Calculated properties

Formula  Space group  System  measured  Method  Remark  Total magnetic moment per atom [μB per atom]
NiPS3  C2/m, monoclinic  +0.5% biaxial strain parallel to (001)  -  DFT-LDA  -  0.00
BaSrRuHfO6  F-43m, cubic  -  -  DFT (PBEsol)  -  0.20
NbMn  Cmmm, orthorhombic  -  -  DFT (PBEsol)  -  0.25
FePtPdNi  Pmmm, orthorhombic  -2% uniaxial strain parallel to [001]  -  DFT (PBE)  -  1.17
Ba2YVO6  Fm-3m, cubic  -  -  r2SCAN meta-GGA  -  0.00
RuNiPt2  P4/mmm  on the lattice of RuNiCu2  -  LAK  -  0.73
Mn3Ni6InGa2  P-3m1, trigonal  biaxially strained by +2.4% in the (0001) plane, cell otherwise fixed  -  DFT (PBEsol)  -  1.04
B2 FeCo  Pm-3m, cubic  -  saturation moment per atom = 2.35 μB (CuZn type, 0 K, ordered state)  r2SCAN meta-GGA  -  2.41
β-Fe2PO5  -  +2% biaxial strain parallel to (001)  -  DFT (PBEsol)  -  0.00
VTaO4  P21, monoclinic  -  -  SCAN  -  0.33
MoFeCo2P2  P-62m, hexagonal  +2% uniaxial strain parallel to [0001]  -  DFT (PBE)  -  0.42
TaVSe5  I4mm, tetragonal  at p = 1 GPa  -  DFT (PBEsol)  -  0.00
NbRuCoNi  Pmmm, orthorhombic  -  -  DFT (PBEsol)  -  0.21
Fe2CoNi  Pmm2, orthorhombic  -  -  DFT (PBE)  -  1.74
CrPSe4  -  2D form, both in-plane lattice constants changed by -2.4%  -  DFT (PBEsol)  -  0.50
TiTaFe2  Fm-3m, cubic  -  -  DFT (PBEsol)  -  0.20
magnetite (Fe3O4)  Fd-3m, cubic  keeping the Ga3O4 lattice  unstrained Fe3O4 (spinel, Fd-3m): saturation moment per atom = 0.576 μB  DFT (PBE)  -  1.99
TiCrN2  P3m1, trigonal  -  -  DFT (PBEsol)  -  0.52
MoTa2VO8  Cm, monoclinic  -  -  rev-vdW-DF2  -  0.25
L10 NiFe  -  biaxially strained by +2% in the (001) plane, cell otherwise fixed  unstrained Fe0.5Ni0.5 (alloy, Fm-3m): saturation moment per atom = 1.69 μB (experimental value quoted from Swartzendruber et al.)  r2SCAN meta-GGA  -  1.77
gamma-TiFeH2  Cmmm, orthorhombic  -2.4% biaxial strain parallel to (001)  -  MS2  -  0.43
KMnP  P4/nmm  -  -  LAK  not the ground state  1.01
KNi2F7  Cmmm, orthorhombic  -  -  PBE+U  -  0.00
Ni3MoF12  I4/mmm  -  -  r2SCAN meta-GGA  -  0.12
Zr2VWSe8  -  2D form, both in-plane lattice constants changed by +3.6%  -  r2SCAN meta-GGA  not the ground state; doubtful  0.25
VOF  P21/c, monoclinic  +0.5% uniaxial strain parallel to [001]  -  DFT (PBEsol)  -  0.67
CrNbN2  Fd-3m, cubic  -  -  DFT (PBEsol)  -  0.53
K6Na8Mn2O9  P-3, trigonal  -  -  r2SCAN meta-GGA  -  0.40
Li2MnN2  P-3m1, trigonal  +0.75% uniaxial strain parallel to [1-100]  -  HSE06 hybrid DFT  -  0.60
FeNi6O8  R-3m  -  -  PBE+U  -  0.27
Sc5Co2In4  Pbam, orthorhombic  -  -  DFT (PBE)  -  0.00
cementite (Fe3C)  Pnma, orthorhombic  -  saturation moment per atom = 1.2 μB (cementite, 291 K, average per Fe atom at 18 C)  WC  -  1.49